- Li-Ag compound Li₇Ag₂ (P-31m, #162): DFT-LDA (remark: doubtful: it includes the strain energy of another functional's geometry) E_form -0.10 eV/atom
- Bi2AlS4Cl (C2/m): r2SCAN meta-GGA polycrystalline transverse sound velocity 1.972 km s⁻¹, elastic-constant Debye temperature T_D 227.0 K
- gallium aluminum antimonide Ga₂Al₅Sb₇ (R3m, #160), (0001) biaxial strain, ε = -1%: SevenNet-l3i5 (machine-learned potential) energy difference ΔE with respect to the unstrained lattice 1.341 meV/atom, average in-plane stress (σ_xx + σ_yy)/2 (tensile > 0) -0.717 GPa
- B2 VRu (Pm-3m, #221), 4 GPa: HISS atomic volume 12.8 A^3/atom [measured: VRu (Pm-3m) at ambient pressure: volume 13.50 Å³/atom (diffraction)]
- TaV2C2 (R-3m), +1.6% biaxial strain in the (11-20) plane: PET-MAD-S 1.6 (machine-learned potential) energy difference ΔE with respect to the unstrained lattice 9.296 meV/atom, average in-plane stress (σ_xx + σ_yy)/2 (tensile > 0) 8.137 GPa
- Ru-Pd-Al-Sn compound Ru₃Pd₃Al₅Sn (Cmm2, #35), (001) biaxial strain, ε = -1%: MACE-MPA-0 (machine-learned potential) energy difference ΔE with respect to the unstrained lattice 2.478 meV/atom, average in-plane stress (σ_xx + σ_yy)/2 (tensile > 0) -2.708 GPa
- palladium platinum nickel boride PdPtNi₄B₂ (Amm2, #38), (001) biaxial strain, ε_∥ = +1.6%, ε_⊥ = 0: HSE06 hybrid DFT (remark: doubtful: it relaxed to a cell whose proportions differ from the given one's by over 8%) calculated electronic band gap 0.00 eV
- lanthanum yttrium lutetium oxide La₂Y₃LuO₉ (P3m1, #156): DFT (PBEsol) calculated electronic band gap 3.83 eV